First-principles data

[PBE+U] BaNiCrF7 in C2, no. 5: ΔH_f = -3.21 eV per atom
[PET-OMat-S (machine-learned potential)] TaCo2 in Fd-3m: ΔH_f = -0.23 eV per atom
[GGA-PBEsol] RuIrCo in P3m1, no. 156: ΔH_f = 0.09 eV per atom
[LDA] kappa-Al2O3 (remark: doubtful: it includes the strain energy of another functional's geometry): ΔH_f = -3.42 eV per atom [measured: formation enthalpy -1666.5 kJ/mol (κ, 298 K)]
[PET-OMAD-S+D3(BJ) (machine-learned potential)] Bi2Sb2Se3STe2 in Cm, no. 8: ΔH_f = -0.25 eV per atom
[r²SCAN] ZrRuN2 in R-3m, no. 166: ΔH_f = -0.95 eV per atom
[LDA] BaSeS in Cc, no. 9: ΔH_f = -1.50 eV per atom
[r²SCAN] Ga2Al2GeO8 in C2/m, no. 12: ΔH_f = -2.48 eV per atom
[LDA] WVN2 in P3m1, no. 156 (remark: doubtful: it includes the strain energy of another functional's geometry): ΔH_f = -1.09 eV per atom
[r²SCAN+rVV10] AgTlTe2 in I-4m2, no. 119: ΔH_f = -0.04 eV per atom [measured: formation enthalpy -71.51 kJ/mol (298 K, EMF)]
[MACE-MPA-0 (machine-learned potential)] GdZnPO in R-3m, no. 166: ΔH_f = -1.94 eV per atom
[r²SCAN+rVV10] CdZn4S3Se2 in R3m, no. 160: ΔH_f = -0.89 eV per atom